Simulation summary

r²SCAN run on Ta2CN (space group R-3m) finished: bulk modulus = 328 GPa
r²SCAN run on ScRe (space group P4/nmm), no spin finished: bulk modulus = 109 GPa
r²SCAN run on CeCo4B (space group No. 191) finished: density = 8.65 g/cm³, energy above competing phases = 40 meV/atom, cohesive energy = 5.03 eV/atom, states at Fermi level = 0.84 per eV per atom
r²SCAN run on K2Cu(CO3)2 (space group No. 43) finished: volume = 14.0 Å³/atom; vs observed: volume 14.11 Å³/atom (diffraction)
GGA-PBE run on CeCoZn (space group No. 189) finished: energy of formation = -0.26 eV/atom
GGA-PBE run on calcite-type scandium orthoborate (space group No. 167) finished: energy of formation = -3.01 eV/atom
r2SCAN+rVV10 run on TlAgHgTe2 (space group I-4m2) finished: volume = 29.3 Å³/atom
r2SCAN+D4 run on Au4Br3Cl (space group Cmm2) finished: volume = 27.2 Å³/atom
HSEsol run on SrMgSiS4 (space group No. 82) finished: volume = 22.9 Å³/atom
GW (G₀W₀@HSE06) run on AgP3H6 (space group No. 24), start: HSE06 finished: theoretical band gap = 3.67 eV
r2SCAN+U run on LiCrO2 (space group P63mc) finished: theoretical least direct gap = 3.20 eV
r2SCAN+rVV10 run on Ca3Cu2O4Br2 (space group No. 139) finished: net moment = 0.00 μB/atom
r2SCAN+U run on NaFe5O8 (space group No. 166) finished: volume = 10.8 Å³/atom
HSE run on Na3LuCl6 (space group No. 14) finished: energy of formation = -2.15 eV/atom
r2SCAN+rVV10 run on PbIBr (space group Pnma) finished: density = 6.81 g/cm³, energy above competing phases = -2 meV/atom, cohesive energy = 2.91 eV/atom
r²SCAN run on barium magnesium carbonate (BaMg(CO3)2) (space group No. 11) finished: net moment = 0.00 μB/atom
HSE run on Li4InF7 (space group No. 216) finished: theoretical band gap = 8.11 eV
HSEsol run on CdSi2S5 (space group C2) finished: theoretical band gap = 3.41 eV
r²SCAN run on LiGdCd2 (space group P4/mmm) finished: energy of formation = -0.21 eV/atom
r2SCAN+rVV10 run on KCu3Te2 (space group No. 12) finished: theoretical band gap = 0.58 eV
r²SCAN run on CePtBe (space group No. 62) (remark: the magnetic order is undecided) finished: largest atomic moment = 0.75 μB, magnetisation = 0.18 T, size of the spin polarisation at Fermi level = 60 %, lead of parallel spins over the best other order = 1 meV per magnetic atom
r2SCANh run on CsNa3TiS4 (space group No. 215) finished: net moment = 0.00 μB/atom
GGA-PBE run on Ta4NbSi2B (space group Ima2) finished: volume = 15.1 Å³/atom
r2SCAN+U run on FeCl3 (space group C2/m) finished: volume = 31.4 Å³/atom; vs observed: FeCl3 (R-3): volume 23.04 Å³/atom (diffraction)